Calculations on hexagonal Fe3Sn (space group #194) (biaxially strained by -0.5% in the (10-10) plane) with r2SCAN yield a density of states within about 0.2 eV of the Fermi level of 0.533 states/eV per atom, a spin polarisation near the Fermi level of -32.82 % and a largest spin moment on one atom of 2.778 μB. Measurements on unstrained Fe3Sn (P63/mmc) find an ordered moment of 2.27 μB (single crystal, for Fe, 2 K, SQUID saturation magnetisation per Fe). Calculations on orthorhombic Si3Sr2 (space group #63) (biaxially strained by -1.2% in the (001) plane) with PBEsol yield an energy relative to the unstrained cell of 2.185 meV/atom and a mean in-plane stress, positive in tension of -0.953 GPa. Calculations on monoclinic Hf2O8RuTi (space group #12) with r2SCAN yield a volume of 11.5 Å³/atom. With r2SCAN, we obtain for orthorhombic Al2CdCu4Te8Zn (space group #38) (biaxially strained by +0.5% in the (001) plane) a longest distance from Cd to its first shell of neighbours of 2.798 Å and a strain normal to the (001) plane of -0.687 %. Calculations on Cr2PdSe6 (space group P-31m) (at 2 GPa) with r2SCAN yield a net moment of 0.53 μB/atom. With PET-OMat-S (machine-learned potential), we obtain for orthorhombic CuInNi2 (space group #59) a shear modulus (Hill average) of 46.34 GPa, a Young's modulus (Hill average) of 125.2 GPa, a Poisson's ratio (Hill average) of 0.350, a longitudinal speed of sound in a polycrystal of 4.670 km/s, a transverse speed of sound in a polycrystal of 2.242 km/s and an elastic Debye temperature of 316.6 K. With LDA, we obtain for tetragonal Pb2Ru (space group #123) an energy of formation of 0.30 eV/atom. With r2SCAN, we obtain for rhombohedral C2LiO6V (space group #148) a density of 3.218 g/cm³, a mean distance to the nearest neighbour of 1.446 Å, a lattice constant a of 4.618 Å, a lattice constant c of 14.91 Å and a mean distance from the V site to its 6 nearest neighbours of 2.023 Å. With SevenNet-l3i5 (machine-learned potential), we obtain for Heusler InMnPd2 (biaxially strained by +2% in the (001) plane) an energy relative to the unstrained cell of -0.795 meV/atom and a mean in-plane stress, positive in tension of -0.259 GPa. Calculations on Sn4GeS4Se (space group R3m) with HSE06 yield a calculated band gap of 0.45 eV. Calculations on Ti2PtNiGe2 (space group R3m) with MACE-MPA-0 (machine-learned potential) (remark: without LO-TO splitting) yield a top optical phonon of 252 cm-1. Calculations on hexagonal PdS2Ti (space group #187) with HSE06 yield a volume of 17.8 Å³/atom.